First-principles data

Q: What does PBEsol give for ordered PbS<sub>0.25</sub>Se<sub>0.25</sub>Te<sub>0.5</sub> (R-3m, rhombohedral)?
A: The average volume per atom is 30.0 Å³ per atom.

Task: estimate the HSE06 result for Cu<sub>2</sub>AgPd<sub>3</sub> (P-3m1, trigonal).
Answer: average volume per atom 14.5 Å³ per atom

Q: What does r2SCAN give for Sc2InAlN4 (P3m1)?
A: The average volume per atom is 13.6 Å³ per atom.

Q: What does r2SCAN give for HgSe (P4<sub>2</sub>/mnm, tetragonal)?
A: The average volume per atom is 31.3 Å³ per atom.
In the lab, HgSe (F-43m) shows a volume of 27.98 Å³/atom (diffraction).